Computed values

## ZrGeO4 (Cmmm), -2.25% biaxial strain in the (010) plane
PBEsol results
V/N: 11 A^3/atom
measured: unstrained ZrGeO4 (I41/a): volume = 10.41 Å³/atom (diffraction)